Relaxed structures from a DFT study of K on Pb's site in Pb2ZrTiO6 (R3m)

They can include metastable forms and reference structures, such as a clean host or a free molecule. Learned potentials proposed many of the starting structures, and made any amorphous part.

A periodic cell (KO36Pb11Ti6Zr6, charge -1), relaxed in r2SCAN with forces of up to 0.25 eV/Å left:
60
Lattice="5.7339 -6.621 -4.7477 -2.867 8.2762 -4.7477 5.7339 6.621 4.7477" pbc="T T T"
O 2.994 0.071 -7.507
O 4.282 2.555 -7.482
Pb 3.04 4.804 -7.235
Ti 2.814 1.605 -6.307
O 5.615 -1.624 -5.312
O 4.363 0.908 -5.283
O 1.428 5.814 -5.281
O 4.33 5.81 -5.29
O 7.176 5.82 -5.299
O 2.991 3.332 -5.246
Pb 5.51 3.197 -4.909
Pb 2.936 -1.684 -4.818
Zr 5.786 -0.035 -3.898
Zr 2.786 4.942 -3.895
Zr 8.5 4.979 -3.892
O 4.148 -0.782 -2.892
O 4.403 4.209 -2.867
O 3.014 6.739 -2.866
O 4.241 9.137 -2.871
O 7.226 -0.879 -2.824
O 5.592 1.755 -2.846
O 1.337 4.113 -2.787
O 7.105 4.079 -2.781
O 1.57 9.077 -2.844
O 7.288 9.135 -2.744
Pb 3.037 1.516 -2.511
Pb 8.709 1.601 -2.453
Pb -0.237 6.491 -2.511
Pb 5.506 6.472 -2.512
Ti 2.888 -1.681 -1.494
Ti 8.628 -1.673 -1.507
Ti 0.046 3.284 -1.502
Ti 5.767 3.289 -1.517
Ti 2.831 8.266 -1.5
O 2.877 0.02 -0.572
O 9.968 2.538 -0.578
O 4.244 2.555 -0.563
O 4.348 7.502 -0.576
O 8.566 0.017 -0.548
O 1.355 2.534 -0.457
O 7.085 2.459 -0.507
O 5.661 4.984 -0.543
O 1.493 7.483 -0.488
O 2.973 9.945 -0.547
O 4.341 12.397 -0.544
O 7.25 7.47 -0.449
Pb 5.863 0.001 -0.056
Pb 2.968 4.857 -0.055
Pb 5.575 9.913 -0.077
Zr 5.769 6.619 0.848
Zr 2.895 1.589 0.853
Zr 8.701 1.632 0.877
O 4.386 10.793 1.837
O 2.849 3.42 1.868
O 8.553 3.435 1.864
O 4.185 5.827 1.89
O 7.194 5.752 1.947
O 5.62 8.385 1.92
Pb 5.882 3.235 2.275
K 5.77 6.597 4.375

A periodic cell (KO36Pb11Ti6Zr6, charge +1), relaxed in r2SCAN with forces of up to 0.20 eV/Å left:
60
Lattice="5.7339 -6.621 -4.7477 -2.867 8.2762 -4.7477 5.7339 6.621 4.7477" pbc="T T T"
O 3.088 0.152 -7.503
Ti 2.729 1.563 -6.193
O 4.491 1.037 -5.397
O 3.089 3.34 -5.385
O 5.659 -1.626 -5.318
O 1.419 5.814 -5.22
O 7.158 5.832 -5.221
O 4.297 5.873 -5.235
O 1.597 0.815 -5.046
Pb 3.115 8.095 -4.864
Pb 5.631 3.271 -4.842
O 6.793 -4.946 -3.934
Zr 5.699 -0.003 -3.897
Zr 2.78 4.855 -3.871
Zr 8.543 5.058 -3.86
O 4.119 -0.786 -2.861
O 4.449 4.159 -2.903
O 4.19 9.136 -2.854
O 7.156 -0.938 -2.838
O 5.736 1.765 -2.845
O 7.148 4.133 -2.76
O 3.019 6.665 -2.835
O 1.41 8.938 -2.662
O 7.263 9.051 -2.668
O 1.474 3.959 -2.646
Pb 5.723 -3.25 -2.467
Pb 2.929 1.539 -2.481
Pb 8.581 1.515 -2.469
Pb 5.482 6.414 -2.536
Pb -0.102 6.549 -2.469
Ti -0.147 3.331 -1.603
Ti 8.635 -1.754 -1.514
Ti 5.827 3.299 -1.509
Ti 2.844 8.258 -1.474
Ti 2.878 -1.637 -1.426
O 4.307 2.512 -0.586
O 4.419 7.521 -0.576
O 2.876 0.011 -0.524
O 8.489 0.021 -0.546
O 7.165 2.544 -0.478
O 10.015 2.512 -0.524
O 5.703 4.98 -0.541
O 2.996 9.905 -0.48
O 4.333 12.359 -0.525
O 1.405 2.486 -0.394
O 1.608 7.328 -0.428
Pb 5.494 9.81 -0.156
Pb 2.774 5.003 -0.075
Pb 8.552 4.839 -0.033
Zr 3.155 1.688 0.818
Zr 8.711 1.567 0.904
Zr 5.701 6.572 0.878
O 8.563 3.385 1.908
O 4.108 5.845 1.915
O 5.639 8.356 1.928
O 4.435 10.775 1.884
O 2.91 3.379 1.969
O 7.143 5.676 1.982
Pb 6.006 3.26 2.281
K 5.678 6.516 4.265

A periodic cell (KO36Pb11Ti6Zr6, charge +3), relaxed in r2SCAN with forces of up to 0.11 eV/Å left:
60
Lattice="5.7339 -6.621 -4.7477 -2.867 8.2762 -4.7477 5.7339 6.621 4.7477" pbc="T T T"
O 3.181 0.111 -7.499
Ti 2.71 1.531 -6.237
O 2.903 3.429 -5.576
O 5.45 -1.616 -5.369
O 4.462 1.117 -5.352
O 4.349 5.707 -5.302
O 1.569 5.972 -5.294
O 7.217 5.909 -5.218
Pb 5.671 3.301 -4.835
Zr 5.668 0.017 -3.936
Zr 8.567 5.034 -3.868
Zr 2.816 4.901 -3.813
O 6.615 -4.568 -3.715
O 3.479 -3.259 -2.865
O 6.889 -1.375 -2.899
O 4.361 3.963 -2.931
O 4.063 -0.62 -2.841
O 5.852 1.702 -2.788
O 3.087 6.671 -2.82
O 7.186 8.806 -2.764
O 4.229 9.213 -2.804
O 1.404 4.069 -2.671
O 7.105 4.188 -2.746
O 1.427 8.91 -2.717
Pb 3.032 1.613 -2.548
Pb 8.643 1.586 -2.526
Pb -0.079 6.54 -2.483
Pb 5.553 6.503 -2.488
Pb 5.637 -3.093 -2.257
Ti -0.159 3.32 -1.636
Ti 8.682 -1.756 -1.496
Ti 5.852 3.301 -1.484
Ti 2.805 -1.549 -1.444
Ti 2.848 8.253 -1.445
O 8.409 -0.014 -0.589
O 4.303 2.402 -0.565
O 9.997 2.407 -0.636
O 5.55 4.966 -0.552
O 4.432 7.576 -0.53
O 2.861 9.904 -0.493
O 4.442 12.255 -0.538
O 2.689 0.003 -0.447
O 7.167 2.63 -0.376
O 1.617 7.268 -0.409
O 7.327 7.353 -0.346
O 1.337 2.653 -0.229
Pb 5.526 9.823 -0.222
Pb 5.93 -0.081 -0.066
Pb 8.654 4.83 -0.078
Pb 2.838 4.958 -0.09
Zr 3.087 1.688 0.847
Zr 8.735 1.531 0.863
Zr 5.726 6.564 0.911
O 4.371 10.62 1.822
O 4.008 5.916 1.881
O 3.185 3.367 1.975
O 7.134 5.492 1.968
O 5.798 8.304 1.969
Pb 5.838 3.191 2.255
K 5.715 6.615 4.345

A periodic cell (KO36Pb11Ti6Zr6, charge +2, atomic moments summing to 0.9 μB), relaxed in r2SCAN with forces of up to 0.39 eV/Å left:
60
Lattice="5.7339 -6.621 -4.7477 -2.867 8.2762 -4.7477 5.7339 6.621 4.7477" pbc="T T T"
O 3.138 0.147 -7.508
Ti 2.721 1.551 -6.196
O 4.484 1.07 -5.368
O 3 3.351 -5.415
O 5.529 -1.636 -5.32
O 4.332 5.792 -5.262
O 7.202 5.862 -5.252
O 1.475 5.885 -5.249
Pb 5.63 3.283 -4.839
Pb 3.103 8.129 -4.837
O 6.718 -4.725 -3.886
Zr 5.728 -0.016 -3.916
Zr 8.531 5.067 -3.858
Zr 2.785 4.858 -3.845
O 7.097 -1.118 -2.866
O 4.392 4.048 -2.903
O 3.073 -3.235 -2.836
O 4.112 -0.711 -2.843
O 5.778 1.731 -2.832
O 7.103 4.168 -2.755
O 3.07 6.664 -2.837
O 4.204 9.152 -2.835
O 1.411 4.04 -2.656
O 1.427 8.906 -2.697
O 7.251 8.967 -2.711
Pb 8.623 1.541 -2.467
Pb 3.06 1.573 -2.524
Pb -0.094 6.543 -2.458
Pb 5.507 6.452 -2.509
Pb 5.607 -3.166 -2.353
Ti -0.168 3.332 -1.642
Ti 8.635 -1.751 -1.514
Ti 5.847 3.306 -1.496
Ti 2.849 8.252 -1.461
Ti 2.82 -1.6 -1.439
O 8.449 -0.002 -0.565
O 4.33 2.426 -0.585
O 10.008 2.458 -0.571
O 4.429 7.545 -0.558
O 2.759 0.014 -0.49
O 5.597 4.967 -0.54
O 2.939 9.903 -0.491
O 4.376 12.306 -0.518
O 7.179 2.585 -0.446
O 1.612 7.29 -0.436
O 1.394 2.586 -0.347
O 7.329 7.372 -0.329
Pb 5.489 9.828 -0.195
Pb 2.859 4.984 -0.076
Pb 8.609 4.831 -0.049
Zr 3.152 1.674 0.82
Zr 8.715 1.563 0.895
Zr 5.728 6.581 0.899
O 3.099 3.369 1.946
O 4.076 5.894 1.895
O 5.704 8.343 1.946
O 4.379 10.708 1.853
O 7.131 5.574 1.98
Pb 5.88 3.252 2.303
K 5.683 6.566 4.302

A periodic cell (KO36Pb11Ti6Zr6, charge -1), relaxed in r2SCAN with forces of up to 0.16 eV/Å left:
60
Lattice="5.7339 -6.621 -4.7477 -2.867 8.2762 -4.7477 5.7339 6.621 4.7477" pbc="T T T"
O 4.228 2.414 -7.56
Ti 2.912 1.654 -6.247
O 5.707 -1.628 -5.316
O 2.816 3.308 -5.275
O 1.461 5.779 -5.321
O 7.187 5.825 -5.318
O 4.244 0.832 -5.238
O 4.346 5.833 -5.238
Pb 2.956 -1.687 -4.787
Pb 0.059 3.318 -4.786
Pb 5.819 3.285 -4.788
Zr 5.774 -0.003 -3.86
Zr 2.908 4.953 -3.885
Zr 8.642 4.975 -3.912
O 4.287 -0.904 -2.852
O 7.31 -0.868 -2.863
O 5.769 1.779 -2.865
O 1.308 4.141 -2.876
O 7.061 4.182 -2.885
O 2.717 6.735 -2.874
O 8.491 6.738 -2.865
O 1.515 9.137 -2.873
O 7.269 9.136 -2.887
O 4.37 4.108 -2.819
O 4.199 9.041 -2.815
K 2.898 1.655 -2.711
Pb 5.514 -3.367 -2.486
Pb 5.889 6.486 -2.456
Pb 0.12 6.61 -2.461
Pb 8.72 1.715 -2.447
Ti 8.56 -1.66 -1.501
Ti 2.826 -1.631 -1.491
Ti 0.053 3.313 -1.497
Ti 5.713 3.27 -1.502
Ti 2.904 8.263 -1.502
O 8.726 0.018 -0.561
O 7.21 2.518 -0.572
O 5.749 4.989 -0.564
O 1.381 7.479 -0.584
O 7.142 7.487 -0.561
O 2.989 -0.06 -0.457
O 1.401 2.534 -0.49
O 10.055 2.502 -0.549
O 4.229 7.426 -0.505
O 2.785 9.926 -0.542
O 4.364 12.404 -0.511
O 4.39 2.526 -0.445
Pb 5.545 -0.036 -0.084
Pb 11.319 -0.002 -0.068
Pb 2.961 4.977 -0.042
Zr 2.788 1.645 0.815
Zr 8.515 1.629 0.868
Zr 5.797 6.609 0.879
O 2.973 3.404 1.901
O 8.711 3.396 1.872
O 4.269 5.735 1.87
O 7.312 5.754 1.91
O 5.713 8.38 1.887
O 4.334 10.675 1.898
Pb 5.497 3.222 2.222

A periodic cell (KO36Pb11Ti6Zr6, charge +1), relaxed in r2SCAN with forces of up to 0.27 eV/Å left:
60
Lattice="5.7339 -6.621 -4.7477 -2.867 8.2762 -4.7477 5.7339 6.621 4.7477" pbc="T T T"
O 4.297 2.374 -7.434
Ti 2.891 1.657 -6.198
O 7.258 5.861 -5.355
O 5.704 -1.636 -5.279
O 1.53 5.817 -5.261
O 4.187 0.765 -5.189
O 2.814 3.291 -5.212
O 4.448 5.733 -5.104
Pb 5.954 3.143 -4.972
Pb 3.054 -1.677 -4.812
Zr 2.829 4.95 -3.904
Zr 8.689 4.97 -3.926
Zr 5.773 0.017 -3.821
O 6.991 4.232 -2.96
O 1.597 9.296 -3.026
O 5.822 1.817 -2.892
O 2.729 6.75 -2.862
O 7.302 9.123 -2.867
O 3.015 -3.235 -2.81
O 4.303 -0.929 -2.822
O 7.261 -0.887 -2.764
K 2.818 1.577 -2.792
O 1.293 4.139 -2.846
O 8.449 6.718 -2.837
O 4.272 9.015 -2.748
Pb 5.484 -3.332 -2.5
Pb 8.868 1.496 -2.517
Pb 5.94 6.607 -2.475
O 4.157 3.958 -2.447
Pb 0.056 6.492 -2.445
Ti 6.014 3.349 -1.616
Ti 8.561 -1.726 -1.474
Ti 2.818 -1.594 -1.493
Ti 0.024 3.277 -1.486
Ti 2.947 8.231 -1.536
O 4.096 3.114 -1.218
O 5.896 5.009 -0.572
O 1.324 7.55 -0.612
O 2.737 9.945 -0.568
O 3.043 0.005 -0.481
O 8.748 -0.024 -0.513
O 1.364 2.528 -0.451
O 10.009 2.518 -0.531
O 4.198 7.442 -0.461
O 7.085 7.569 -0.53
O 4.403 12.449 -0.452
O 7.082 2.46 -0.442
Pb 5.564 -0.098 -0.095
Pb 11.248 -0.106 -0.123
Pb 5.793 9.854 -0.051
Pb 2.834 5.001 -0.034
Zr 2.664 1.578 0.86
Zr 8.556 1.636 0.889
Zr 5.813 6.533 0.859
O 3.027 3.414 1.83
O 4.223 5.836 1.896
O 5.659 8.363 1.898
O 4.331 10.72 1.941
O 7.311 5.755 1.963
Pb 5.544 3.18 2.208

A periodic cell (KO36Pb11Ti6Zr6, charge +3), relaxed in r2SCAN with forces of up to 0.24 eV/Å left:
60
Lattice="5.7339 -6.621 -4.7477 -2.867 8.2762 -4.7477 5.7339 6.621 4.7477" pbc="T T T"
O 3.221 0.087 -7.567
O 3.953 3.096 -7.397
Pb 2.866 4.98 -6.993
Ti 2.771 1.534 -6.334
O 5.456 -1.639 -5.375
O 4.396 5.433 -5.357
O 1.725 6.074 -5.369
O 4.387 1.111 -5.28
O 2.164 3.334 -5.298
O 7.248 5.961 -5.269
Pb 5.713 3.292 -4.875
Pb -0.004 3.291 -4.659
Zr 5.688 0.02 -3.896
Zr 8.552 4.965 -3.889
Zr 2.877 5.055 -3.8
O 3.64 -3.301 -2.95
O 6.846 -1.429 -2.883
O 4.037 -0.625 -2.856
O 0.298 1.771 -2.931
O 4.256 3.893 -2.893
O 1.193 4.314 -2.907
O 4.162 9.307 -2.868
O 7.062 4.248 -2.773
O 7.088 8.704 -2.839
O 1.388 8.951 -2.755
O 5.916 1.674 -2.737
O 3.104 6.741 -2.745
Pb 8.648 1.649 -2.59
Pb 2.949 1.758 -2.531
Pb -0.032 6.569 -2.507
Pb 5.695 6.636 -2.48
Ti 8.697 -1.715 -1.522
Ti 2.96 -1.556 -1.493
Ti -0.002 3.277 -1.475
Ti 5.773 3.3 -1.464
Ti 2.819 8.346 -1.477
O 10.095 2.311 -0.675
O 8.338 -0.069 -0.599
O 4.753 11.865 -0.589
O 4.361 2.355 -0.508
O 1.488 2.65 -0.529
O 5.474 5.006 -0.534
O 7.343 7.178 -0.521
O 4.597 7.981 -0.503
O 2.634 9.968 -0.545
O 2.71 -0.123 -0.393
O 7.187 2.692 -0.411
O 1.655 7.316 -0.384
Pb 5.772 0.119 -0.13
Pb 2.863 4.898 -0.109
Pb 8.698 4.858 -0.141
Zr 8.707 1.532 0.815
Zr 2.837 1.682 0.896
Zr 5.814 6.53 0.895
O 4.305 10.451 1.758
O 3.176 3.441 1.852
O 4.049 5.988 1.868
O 7.133 5.455 2.02
Pb 5.804 3.185 2.188
K 5.762 6.638 4.373

A periodic cell (KO36Pb11Ti6Zr6, charge +1), relaxed in HSE06 with forces of up to 0.16 eV/Å left:
60
Lattice="5.7339 -6.621 -4.7477 -2.867 8.2762 -4.7477 5.7339 6.621 4.7477" pbc="T T T"
O 3.063 0.133 -7.498
Ti 2.707 1.556 -6.182
O 4.459 1.021 -5.395
O 3.06 3.329 -5.384
O 5.658 -1.629 -5.334
O 4.304 5.868 -5.272
O 1.417 5.811 -5.238
O 7.152 5.831 -5.225
Pb 5.611 3.268 -4.803
Pb 3.129 8.092 -4.81
Zr 5.7 -0.002 -3.893
Zr 2.77 4.852 -3.861
Zr 8.53 5.058 -3.849
O 7.171 -0.91 -2.869
O 4.136 -0.795 -2.869
O 5.723 1.761 -2.864
O 4.434 4.157 -2.914
O 4.213 9.123 -2.868
O 7.134 4.13 -2.786
O 3.006 6.659 -2.847
O 1.44 3.971 -2.689
O 1.444 8.962 -2.692
O 7.269 9.046 -2.685
Pb 2.936 1.522 -2.463
Pb 5.456 6.414 -2.512
Pb 5.743 -3.261 -2.438
Pb 8.57 1.507 -2.441
Pb -0.123 6.558 -2.429
Ti -0.165 3.342 -1.6
Ti 8.648 -1.76 -1.495
Ti 5.839 3.305 -1.503
Ti 2.837 8.261 -1.46
Ti 2.888 -1.637 -1.408
O 8.512 0.019 -0.56
O 4.326 2.509 -0.599
O 5.705 4.974 -0.554
O 4.389 7.503 -0.57
O 2.907 0.002 -0.541
O 7.159 2.54 -0.516
O 10.02 2.52 -0.534
O 1.583 7.366 -0.458
O 2.999 9.905 -0.5
O 4.34 12.373 -0.528
O 1.412 2.488 -0.392
O 7.299 7.446 -0.331
Pb 5.492 9.801 -0.113
Pb 8.555 4.844 0.018
Pb 2.781 5.017 -0.023
O 1.096 1.695 0.789
Zr 3.174 1.709 0.82
Zr 8.717 1.555 0.912
Zr 5.699 6.574 0.892
O 8.566 3.376 1.894
O 4.13 5.832 1.915
O 5.638 8.353 1.921
O 4.415 10.766 1.885
O 2.932 3.399 1.951
O 7.159 5.692 1.963
Pb 6.032 3.252 2.309
K 5.688 6.517 4.281

A periodic cell (KO36Pb11Ti6Zr6, charge -1), relaxed in HSE06:
60
Lattice="5.7339 -6.621 -4.7477 -2.867 8.2762 -4.7477 5.7339 6.621 4.7477" pbc="T T T"
O 4.287 2.554 -7.499
Pb 3.053 4.796 -7.21
Ti 2.809 1.606 -6.298
O 5.624 -1.631 -5.323
O 4.35 0.909 -5.302
O 2.98 3.333 -5.262
O 1.421 5.817 -5.294
O 4.338 5.811 -5.31
O 7.169 5.824 -5.313
Pb 5.511 3.199 -4.865
Pb 2.934 -1.686 -4.769
Zr 5.782 -0.03 -3.889
Zr 2.786 4.944 -3.881
Zr 8.497 4.987 -3.872
O 4.159 -0.789 -2.9
O 5.601 1.757 -2.865
O 4.394 4.197 -2.884
O 2.996 6.737 -2.875
O 1.565 9.075 -2.857
O 4.244 9.126 -2.89
O 7.225 -0.875 -2.844
O 1.335 4.108 -2.809
O 7.095 4.084 -2.804
O 8.714 6.686 -2.761
O 7.28 9.13 -2.752
Pb 3.051 1.513 -2.48
Pb -0.257 6.503 -2.48
Pb 5.494 6.473 -2.485
Pb 8.714 1.605 -2.432
Ti 2.889 -1.679 -1.478
Ti 8.626 -1.667 -1.49
Ti 0.054 3.285 -1.489
Ti 5.773 3.288 -1.505
Ti 2.821 8.269 -1.483
O 2.883 0.013 -0.578
O 8.583 0.015 -0.562
O 4.256 2.547 -0.581
O 9.981 2.534 -0.587
O 5.664 4.978 -0.559
O 4.33 7.502 -0.591
O 2.956 9.945 -0.565
O 4.345 12.4 -0.568
O 1.357 2.536 -0.489
O 7.091 2.475 -0.535
O 1.49 7.487 -0.506
O 7.247 7.477 -0.475
Pb 5.859 0.007 -0.01
Pb 2.966 4.865 -0.012
Pb 5.572 9.914 -0.033
Zr 2.893 1.593 0.872
Zr 8.704 1.63 0.893
Zr 5.768 6.622 0.854
O 4.377 10.787 1.825
O 2.862 3.421 1.859
O 8.57 3.43 1.857
O 4.192 5.815 1.873
O 7.194 5.753 1.926
O 5.628 8.384 1.906
Pb 5.891 3.236 2.292
K 5.777 6.6 4.404

A periodic cell (KO36Pb11Ti6Zr6, net moment 1 μB), relaxed in HSE06 with forces of up to 0.17 eV/Å left:
60
Lattice="5.7339 -6.621 -4.7477 -2.867 8.2762 -4.7477 5.7339 6.621 4.7477" pbc="T T T"
O 1.604 2.496 -7.533
O 4.281 2.494 -7.523
Ti 2.759 1.594 -6.257
O 4.364 0.952 -5.355
O 5.627 -1.635 -5.325
O 2.952 3.338 -5.269
O 1.455 5.831 -5.329
O 4.324 5.838 -5.315
O 7.168 5.819 -5.314
Pb 5.542 3.27 -4.819
Pb 3.038 8.219 -4.784
Zr 5.765 -0.004 -3.912
Zr 2.764 4.913 -3.869
Zr 8.503 5.001 -3.865
O 7.193 -0.885 -2.861
O 4.149 -0.776 -2.92
O 5.597 1.769 -2.882
O 4.394 4.213 -2.895
O 2.981 6.732 -2.886
O 4.241 9.121 -2.9
O 1.325 4.09 -2.792
O 7.075 4.069 -2.84
O 1.509 9.075 -2.836
O 8.678 6.661 -2.737
Pb 3.038 1.485 -2.533
Pb -0.265 6.465 -2.488
Pb 5.465 6.463 -2.49
Pb 5.846 -3.332 -2.398
Pb 8.71 1.623 -2.436
Ti 2.874 -1.662 -1.481
Ti 8.644 -1.674 -1.498
Ti 0.05 3.26 -1.471
Ti 5.804 3.301 -1.512
Ti 2.815 8.268 -1.487
O 2.892 0.022 -0.6
O 8.575 0.016 -0.572
O 4.272 2.537 -0.591
O 9.976 2.533 -0.578
O 5.682 4.978 -0.57
O 4.318 7.489 -0.586
O 2.956 9.941 -0.573
O 4.353 12.405 -0.554
O 1.339 2.498 -0.451
O 7.115 2.504 -0.544
O 1.503 7.468 -0.505
O 7.235 7.49 -0.435
Pb 8.662 4.88 -0.039
Pb 2.905 4.959 0
Pb 5.543 9.89 -0.018
Zr 3.007 1.684 0.777
Zr 8.716 1.607 0.898
Zr 5.752 6.601 0.857
O 4.361 10.771 1.833
O 2.871 3.423 1.855
O 8.594 3.416 1.86
O 7.183 5.733 1.934
O 4.168 5.817 1.873
O 5.619 8.362 1.92
Pb 5.913 3.228 2.296
K 5.78 6.588 4.375

A periodic cell (KO36Pb11Ti6Zr6, charge +3), relaxed in HSE06 with forces of up to 0.13 eV/Å left:
60
Lattice="5.7339 -6.621 -4.7477 -2.867 8.2762 -4.7477 5.7339 6.621 4.7477" pbc="T T T"
O 3.152 0.083 -7.478
Ti 2.688 1.519 -6.227
O 2.9 3.43 -5.609
O 5.446 -1.614 -5.401
O 4.43 1.097 -5.35
O 4.365 5.705 -5.319
O 1.582 5.978 -5.317
O 7.216 5.888 -5.22
Pb 5.651 3.293 -4.794
Pb 3.078 8.215 -4.773
Zr 5.65 0.017 -3.927
Zr 2.804 4.912 -3.815
Zr 8.555 5.027 -3.848
O 6.652 -4.534 -3.717
O 3.537 -3.28 -2.899
O 6.83 -1.402 -2.924
O 4.039 -0.61 -2.869
O 4.345 3.976 -2.945
O 5.824 1.697 -2.803
O 7.101 4.165 -2.769
O 3.074 6.67 -2.827
O 7.192 8.782 -2.783
O 4.257 9.21 -2.824
O 1.385 4.062 -2.718
O 1.459 8.948 -2.733
Pb 3.049 1.628 -2.529
Pb 8.638 1.579 -2.493
Pb -0.105 6.546 -2.451
Pb 5.53 6.501 -2.453
Pb 2.982 11.456 -2.459
Pb 5.654 -3.108 -2.239
Ti -0.173 3.332 -1.639
Ti 8.703 -1.769 -1.469
Ti 5.863 3.309 -1.47
Ti 2.812 -1.532 -1.423
Ti 2.837 8.251 -1.423
O 10.002 2.414 -0.664
O 8.431 -0.025 -0.597
O 4.308 2.424 -0.565
O 5.575 4.959 -0.558
O 2.722 0.003 -0.461
O 4.407 7.556 -0.535
O 2.885 9.896 -0.504
O 4.452 12.274 -0.544
O 7.161 2.617 -0.416
O 1.598 7.296 -0.423
O 7.298 7.375 -0.363
O 1.34 2.656 -0.223
Pb 5.529 9.817 -0.181
Pb 2.84 4.958 -0.055
Pb 8.651 4.827 -0.038
Zr 8.762 1.517 0.869
Zr 3.103 1.717 0.851
Zr 5.72 6.558 0.926
O 4.366 10.624 1.816
O 4.012 5.907 1.879
O 3.2 3.388 1.961
O 7.143 5.506 1.968
O 5.773 8.298 1.951
K 5.741 6.611 4.353

A periodic cell (KO36Pb11Ti6Zr6, charge +2, net moment 1 μB), relaxed in HSE06 with forces of up to 0.23 eV/Å left:
60
Lattice="5.7339 -6.621 -4.7477 -2.867 8.2762 -4.7477 5.7339 6.621 4.7477" pbc="T T T"
O 3.053 0.128 -7.501
O 1.599 2.453 -7.456
Ti 2.701 1.552 -6.173
O 4.436 1.026 -5.395
O 5.599 -1.633 -5.33
O 3.016 3.327 -5.331
O 1.434 5.823 -5.261
O 7.149 5.798 -5.26
O 4.298 5.85 -5.282
Pb 5.566 3.27 -4.803
Pb 3.158 8.114 -4.797
Zr 5.759 -0.031 -3.91
Zr 8.493 5.063 -3.861
Zr 2.753 4.864 -3.819
O 7.203 -0.916 -2.866
O 5.652 1.752 -2.873
O 4.406 4.151 -2.883
O 4.157 -0.753 -2.847
O 7.116 4.101 -2.786
O 3.026 6.673 -2.837
O 4.275 9.096 -2.847
O 1.362 4.029 -2.701
O 1.531 8.994 -2.725
Pb 3.165 1.502 -2.549
Pb 5.453 6.436 -2.495
Pb 8.598 1.486 -2.436
Pb -0.15 6.546 -2.437
Pb 3.139 11.478 -2.446
Pb 5.605 -3.216 -2.315
Ti -0.228 3.379 -1.689
Ti 8.616 -1.771 -1.505
Ti 5.884 3.323 -1.492
Ti 2.818 -1.6 -1.393
Ti 2.847 8.25 -1.448
O 8.535 -0.012 -0.554
O 4.348 2.481 -0.584
O 9.991 2.522 -0.568
O 2.832 0.011 -0.462
O 7.165 2.509 -0.507
O 5.703 4.957 -0.524
O 1.57 7.374 -0.478
O 4.381 7.469 -0.549
O 3.014 9.911 -0.515
O 4.341 12.377 -0.51
O 1.383 2.494 -0.403
O 7.272 7.446 -0.338
Pb 5.493 9.797 -0.166
Pb 8.606 4.828 0.03
Pb 2.904 5.037 0.012
O 1.035 1.814 0.656
Zr 3.239 1.69 0.816
Zr 8.746 1.565 0.908
Zr 5.746 6.582 0.923
O 2.925 3.358 1.92
O 8.611 3.375 1.908
O 4.153 5.801 1.901
O 5.618 8.363 1.939
O 4.369 10.764 1.857
O 7.185 5.689 2.009
K 5.633 6.48 4.288

A periodic cell (KO36Pb11Ti6Zr6, charge +3), relaxed in HSE06 with forces of up to 0.14 eV/Å left:
60
Lattice="5.7339 -6.621 -4.7477 -2.867 8.2762 -4.7477 5.7339 6.621 4.7477" pbc="T T T"
O 3.201 0.071 -7.566
O 3.947 3.137 -7.395
Pb 2.873 4.986 -6.988
Ti 2.75 1.513 -6.317
O 5.46 -1.647 -5.392
O 4.385 5.437 -5.365
O 1.74 6.074 -5.393
O 4.363 1.096 -5.295
O 2.119 3.315 -5.301
O 7.228 5.947 -5.271
Pb 2.979 -1.759 -4.851
Pb 5.701 3.28 -4.833
Pb 0.006 3.291 -4.645
Zr 5.678 0.014 -3.882
Zr 8.543 4.954 -3.875
Zr 2.866 5.065 -3.795
O 3.691 -3.326 -2.979
O 0.288 1.771 -2.951
O 6.813 -1.435 -2.895
O 4.033 -0.631 -2.871
O 4.249 3.912 -2.902
O 1.192 4.307 -2.919
O 7.088 8.676 -2.861
O 4.172 9.311 -2.903
O 5.88 1.667 -2.751
O 7.068 4.223 -2.789
O 1.389 8.984 -2.763
O 3.077 6.746 -2.75
Pb 8.657 1.653 -2.575
Pb 2.971 1.774 -2.515
Pb -0.048 6.562 -2.476
Pb 5.68 6.659 -2.446
Ti 8.707 -1.715 -1.499
Ti 2.972 -1.55 -1.474
Ti 0.009 3.273 -1.465
Ti 2.806 8.358 -1.458
Ti 5.776 3.301 -1.441
O 10.094 2.317 -0.707
O 8.363 -0.079 -0.61
O 2.636 9.975 -0.566
O 4.79 11.851 -0.606
O 4.349 2.38 -0.512
O 1.481 2.643 -0.544
O 5.494 4.994 -0.528
O 7.335 7.17 -0.539
O 4.597 8.016 -0.514
O 2.734 -0.138 -0.401
O 7.172 2.672 -0.442
O 1.647 7.35 -0.395
Pb 5.779 0.142 -0.089
Pb 2.871 4.901 -0.071
Zr 8.734 1.525 0.825
Zr 2.839 1.707 0.915
Zr 5.824 6.529 0.908
O 4.312 10.456 1.727
O 3.167 3.45 1.846
O 4.06 5.977 1.861
O 7.14 5.467 2.015
Pb 5.82 3.16 2.205
K 5.778 6.635 4.385
